{"compound": "Ga3PdSm", "space_group": "I-4m2", "method": "DFT (PBE)", "net magnetic moment μ [μB/atom]": 1.17}
{"compound": "ordered In0.25Ga0.25Al0.5P", "space_group": "Pm", "system": "-0.75% axial strain in the [010] direction", "method": "DFT (PBEsol)", "mean atomic volume [Å3/atom]": 21.4}
{"compound": "MoVSe2Te2", "space_group": "P3m1", "method": "rev-vdW-DF2", "electronic DOS in a window of about ±0.2 eV centered on the Fermi energy [states/eV per atom]": 0.298, "spin polarization around the Fermi energy [%]": -36.00, "largest local spin magnetic moment μ_spin [μ_B]": 0.774}
{"compound": "ReWSe4", "space_group": "P-6m2", "method": "PBE+D3(BJ)", "electronic DOS in a window of about ±0.2 eV centered on the Fermi energy [states/eV per atom]": 0.560, "spin polarization around the Fermi energy [%]": 8.41, "largest local spin magnetic moment μ_spin [μ_B]": 0.250}
{"compound": "delta-WN", "method": "DFT (PBE)", "bulk modulus B0 [GPa]": 379, "observed": "bulk modulus 342 GPa (powder, hydrostatic volume compression)"}
{"compound": "SbFeO3", "space_group": "R3m", "system": "-0.75% axial strain in the [0001] direction", "method": "SevenNet-l3i5 (machine-learned potential)", "energy relative to the unstrained structure [meV atom⁻¹]": 0.241, "σ (uniaxial, tension positive) [GPa]": -0.766}
{"compound": "ordered In0.75Al0.25P0.75As0.25", "space_group": "Pm", "method": "PBE+D3(BJ)", "computed energy band gap [eV]": 0.78}
{"compound": "fcc Ag", "method": "DFT-LDA", "bulk modulus B0 [GPa]": 139, "observed": "bulk modulus 102 GPa"}
{"compound": "Mn2SeTe", "system": "sheet", "method": "DFT (PBE)", "remark": "not the ground state", "electronic DOS in a window of about ±0.2 eV centered on the Fermi energy [states/eV per atom]": 0.937, "spin polarization around the Fermi energy [%]": 33.24, "largest local spin magnetic moment μ_spin [μ_B]": 2.360}
{"compound": "In2AlN3", "space_group": "P3m1", "method": "WC", "computed energy band gap [eV]": 0.28}
{"compound": "Co2Cr4B", "space_group": "Fd-3m", "method": "DFT (PBE)", "net magnetic moment μ [μB/atom]": 0.20}
{"compound": "Ni4MgSr3O8", "space_group": "Pmmm", "method": "r2SCAN meta-GGA", "net magnetic moment μ [μB/atom]": 0.01}
{"compound": "InAlPAs", "space_group": "R3m", "system": "-2% biaxial strain in the (0001) plane", "method": "DFT (PBEsol)", "lowest zone-center optical phonon frequency (negative if imaginary) [cm-1]": 63.50}
{"compound": "GeSe", "system": "2D form", "method": "HSEsol", "E_vac − E_VBM [eV]": 4.48}
{"compound": "ZrH4", "space_group": "C2/c", "method": "DFT-LDA", "mean atomic volume [Å3/atom]": 95.8}
{"compound": "ordered Sn0.2Si0.8", "space_group": "R3m", "method": "DFT (PBEsol)", "D_calc [g/cm^3]": 3.392, "average nearest-neighbor distance ⟨dNN⟩ [Å]": 2.393, "unit-cell edge length a [Å]": 3.992, "lattice parameter c [Å]": 49.17, "mean distance d_avg of the 4 nearest atoms from the Sn site [Å]": 2.534}
{"compound": "Li2Pt", "space_group": "P63/mmc", "method": "MACE-MPA-0 (machine-learned potential)", "mean atomic volume [Å3/atom]": 13.7, "observed": "Li2Pt (P6/mmm): volume 13.46 Å³/atom (diffraction)"}
{"compound": "TiTaSiGe", "space_group": "Pm", "method": "SevenNet-0 (machine-learned potential)", "mean atomic volume [Å3/atom]": 15.7}
{"compound": "WTaSi4", "space_group": "Cmmm", "system": "-0.75% axial strain in the [001] direction", "method": "PET-MAD-S 1.6 (machine-learned potential)", "mean atomic volume [Å3/atom]": 13.7}
{"compound": "Ta2O5", "space_group": "C2/m", "system": "ε_biax = +1% in the (100) plane", "method": "DFT (PBE)", "unit-cell edge length a [Å]": 8.672, "unit-cell edge length b [Å]": 6.803, "lattice parameter c [Å]": 6.007, "D_calc [g/cm^3]": 5.572, "average nearest-neighbor distance ⟨dNN⟩ [Å]": 1.893, "minimum distance from O to its nearest neighbors [Å]": 1.868, "observed": "unstrained Ta2O5 (rhombic): density 8.2 g/cm³"}
{"compound": "NbTa2TiC4", "space_group": "Cm", "system": "ε_biax = +3% in the (010) plane", "method": "DFT (PBE)", "mean atomic volume [Å3/atom]": 11.5}
{"compound": "MgCdPI", "space_group": "P3m1", "system": "+1% biaxial strain in the (0001) plane", "method": "DFT-LDA", "computed smallest valence-to-conduction band gap at the same k-point [eV]": 0.329}
{"compound": "Al2Pb", "space_group": "Immm", "method": "DFT-LDA", "electronic DOS in a window of about ±0.2 eV centered on the Fermi energy [states/eV per atom]": 0.485, "average Fermi velocity [10⁵ m/s]": 11.99}
{"compound": "hawleyite (CdS)", "method": "PW91", "bulk modulus B0 [GPa]": 56, "observed": "CdS (wurtzite, P63mc): bulk modulus 62.7 GPa"}